Calculated properties

## Sn$_{2}$GeSiO$_{8}$ in Cmm2, neutral interstitial O, 24-atom cell, from the pure elements
PBEsol results
energy of formation: 2.42 eV

## magnesium zinc selenide Mg$_{5}$Zn$_{2}$Se$_{7}$ in Immm
PBEsol results
E$_{f}$: -1.01 eV atom⁻¹

## SnSi3O8 in Cmmm, B substituting for Si (site 1 of 2), 1 in 6
PBEsol results
net spin magnetic moment per cell: 0.952 μ_B
largest local spin magnetic moment μ$_{spin}$: 0.278 μ_B

## bulk Janus 3R-MoSSe, 2D slab, 4 layers
HSE06 results
remark: doubtful: the step to a band edge, which was taken from another method's bands, may not hold here
EA: 3.48 eV

## TaGe2 in P6222
PBE results
density of states within about 0.2 eV of the Fermi energy: 0.380 states/eV per atom

## rock-salt InP in Fm-3m, (110) surface, 5.8 Å film
PBEsol results
E$_{vac}$ − E$_{F}$: 4.70 eV
lab value: InP (F-43m): work function 4.65 eV ((110) face)

## GaInAsSb in Pmm2, (100)-oriented surface, 10.9 Å film
LDA results
EA: 4.34 eV

## intermetallic Li$_{2}$AgSn$_{2}$ in I4$_{1}$/amd, (001)-oriented surface, 5.0 Å film
PBE results
remark: doubtful: it includes the strain energy of another functional's geometry
γ$_{surf}$: 0.92 J m-2

## Sb$_{6}$SeTe$_{8}$ in Cm
PBE+D3(BJ) results
E$_{f}$: -0.13 eV atom⁻¹

## Si$_{2}$CGe in P3m1, P substitutional on C (site 3 of 4), 1 in 12
r2SCAN results
density of states within about 0.4 eV of the Fermi energy: 0.150 states/eV per atom

## titanium molybdenum palladium silicide TiMoPd$_{2}$Si$_{4}$ in P4/mmm
PBEsol results
cell parameter a: 4.127 angstrom
c: 6.481 angstrom

## Sb2SeTe2 in P1, neutral O interstitial, 30-atom cell, from the pure elements
r²SCAN+D3(BJ) results
energy of formation: -0.85 eV

## BaGa4Sn in P3m1
LDA results
remark: doubtful: it includes the strain energy of another functional's geometry
E$_{f}$: -0.33 eV atom⁻¹

## ordered In$_{0.5}$Ga$_{0.5}$Se in P$\bar{3}$m1, Pb substitutional on In, under -1.2% of biaxial strain in the (0001) plane, 12.5% Pb
r²SCAN+D3(BJ) results
remark: doubtful: the moment doesn't fit the electron count, so bands are partly filled on this k-mesh
calculated maximum bandgap in the neighbourhood of the Fermi energy: 0.231 eV
calculated energy separation between the highest filled and lowest empty states: 0.000 eV

## CsBSe3 in P21/c, (001) surface, 12.2 Å film
HSE06@PBE results
calculated lowest direct bandgap: 2.562 eV

## iridium germanide IrGe in Pnma
WC results
density of states within about 0.2 eV of the Fermi energy: 0.536 states/eV per atom

## VZrTeS$_{7}$ in P1
SevenNet-l3i5 (machine-learned potential) results
E$_{f}$: -0.55 eV atom⁻¹

## lithium iron arsenide LiFeAs in P4/nmm, In substitutional on Li, 1 in 8
PET-OMat-S (machine-learned potential) results
ΔE$_{sub}$: 1.49 eV

## Ge7Si in P3m1, Ga substituting for Ge (site 2 of 7), 14.3% Ga
MS2 results
remark: doubtful
net spin magnetic moment per cell: 0.188 μ_B
largest local spin magnetic moment μ$_{spin}$: 0.030 μ_B

## Al$_{4}$SbAs$_{2}$P in P$\bar{4}$2m
PBE results
V/N: 24.4 Å³ per atom

## Mo$_{2}$S$_{2}$SeTe in Pm, 2D slab, 1 layer
PBE results
remark: doubtful
m$_{e}$*: 1.09 mₑ

## ordered Hf$_{0.5}$Ti$_{0.5}$O$_{2}$ in P$\bar{4}$2$_{1}$m, neutral Hf on the Ti site, 24-atom cell
HSE06 results
calculated maximum bandgap in the neighbourhood of the Fermi energy: 4.115 eV
calculated energy separation between the highest filled and lowest empty states: 4.115 eV
lab value: Hf0.5Ti0.5O2 (orthorhombic, Pbcn): optical gap 3.42 eV (nanostructure, nanocrystalline sputtered film, allowed indirect transition, optical transmission)

## B$_{2}$NP in R3m, (11$\bar{2}$0)-oriented surface, 8.7 Å film
LDA results
calculated energy band gap: 0.17 eV

## Au$_{2}$P$_{3}$TeI$_{2}$ in Pm
PET-OMat-S (machine-learned potential) results
highest Γ-point phonon frequency of the simulation cell: 417.1 cm-1

## ordered Li$_{2}$Se$_{0.75}$S$_{0.25}$ in Pm$\bar{3}$m
PBE results
E$_{f}$: -1.29 eV atom⁻¹

## NbWTe₄ in P6̄m2, neutral W on the Te site (next to 3 W), 24-atom cell
rev-vdW-DF2 results
mean radial displacement of the defect's first coordination shell (positive outward): -0.279 angstrom
maximum host-atom displacement Δr$_{max}$: 0.285 angstrom

## lead tin bromide PbSnBr$_{4}$, 2D slab
PBE results
avg. NN distance r$_{NN}$: 3.039 angstrom
geometric thickness (center to center of the outermost atoms): 3.349 angstrom
avg. distance from Br to its 3 NNs: 3.054 angstrom

## InAlN2 in R-3m, neutral In vacancy, under -0.5% of biaxial strain in the (0001) plane (on the ordered crystal's own axes), 28-atom cell, from the pure elements
MACE-MPA-0 (machine-learned potential) results
energy of formation: 1.30 eV

## ReNCl$_{4}$ in I4, neutral vacancy on the Cl sublattice, 24-atom cell, from the pure elements
PBE results
remark: doubtful: it includes the strain energy of another functional's geometry
energy of formation: 1.25 eV

## lanthanum tantalum oxide LaTaO$_{4}$ in C2/c, neutral vacancy on the La sublattice, 24-atom cell, from the pure elements
r2SCAN results
remark: doubtful: it includes the strain energy of another functional's geometry
energy of formation: 15.32 eV

## platinum silicide PtSi, slab model of the (010) surface, about 7 Å thick, with Pd for the outermost Pt
r2SCAN results
density of states within about 0.2 eV of the Fermi energy: 0.370 states/eV per atom

## rock-salt TiC in Fm$\bar{3}$m, (001)-oriented surface, 12.9 Å film
PBE results
γ$_{surf}$: 1.68 J m-2
lab value: TiC (Fm-3m): mean surface energy 1.19 J/m² (face)